GaAl4As5 [Cmc21]; DFT-HSE06; theoretical least direct gap: 2.32 eV; theoretical band gap with spin-orbit coupling: 2.05 eV
Li6C3Cl2 [P2_1/c]; DFT-HSE06; theoretical least direct gap: 3.35 eV; density: 1.74 g/cm³; energy above competing phases: 58 meV/atom
GdY3O6 [Ia-3]; DFT-HSE06; theoretical least direct gap: 5.49 eV; theoretical band gap with spin-orbit coupling: 5.46 eV
BaMg7Al4Te14 [Cm]; r2SCANh; theoretical least direct gap: 3.06 eV; density: 4.12 g/cm³
Zn4GeAs4 [P1]; DFT-HSE06; theoretical least direct gap: 0.41 eV
ZnSnSb2 (zinc tin antimonide) [I-42d]; DFT-HSE06; theoretical least direct gap: 0.58 eV; vs experiment: band gap = 0.4 eV
ScAl2N3 [Cmc2_1]; DFT-HSE06; theoretical least direct gap: 4.19 eV
La3SbO3 [Pnma]; DFT-HSE06; theoretical least direct gap: 1.24 eV
GeOF2 [Cc]; DFT-HSE06; theoretical least direct gap: 5.36 eV; density: 4.24 g/cm³
silver(I) iodide-IV; DFT-HSE06; theoretical least direct gap: 2.38 eV; vs experiment: AgI (wurtzite, P63mc): band gap = 2.8 eV (300 K)
ordered InSb0.5As0.5 [P-4m2]; HSE06+D3; theoretical least direct gap: 0.32 eV; density: 5.84 g/cm³; energy above competing phases: 24 meV/atom; vs experiment: InSb0.5As0.5 (alloy, zinc blende, F-43m): band gap = 0.11 eV (film, 5 K, magneto-infrared transmission)
CsKI2 [P4/nmm]; DFT-HSE06; theoretical least direct gap: 4.88 eV
WSb2O6 [P-1]; DFT-HSE06; theoretical least direct gap: 2.46 eV; vs experiment: WSb2O6 (P-1): band gap = 2.38 eV (nanostructure, UV-vis absorption edge of a suspension)
PbBiZrNbO7 [P4_1]; r2SCANh; theoretical least direct gap: 3.64 eV; theoretical band gap with spin-orbit coupling: 3.44 eV; density: 7.45 g/cm³; energy above competing phases: 28 meV/atom
Be3SiAs2Te2 [Pmma]; DFT-HSE06; theoretical least direct gap: 0.96 eV; theoretical band gap with spin-orbit coupling: 0.84 eV
Ca3MgTa2N6 [C2/m]; DFT-HSE06; theoretical least direct gap: 2.32 eV